Calculated properties

Q: What does HSE give for Y3ScS6 (Pnnm)?
A: The calculated band gap is 1.38 eV.

Task: estimate the r²SCAN result for K3Ti(O2)2F3 (Cmcm).
Answer: CBM effective mass 11.00 m0

Q: What does r²SCAN+rVV10 give for BaAgSb (P-6m2)?
A: The volume per atom is 31.2 Å³ per atom.
Experiment gives BaAgSb (P63/mmc) a volume of 30.99 Å³/atom (diffraction).

Q: What does r²SCAN give for YScRuRh (P4mm)?
A: The volume-normalised absorption cross-section of a small spherical particle in water over 400–700 nm is 19 μm²/μm³ and the volume-normalised absorption cross-section of a small spherical particle in water over 700–1350 nm is 6.9 μm²/μm³.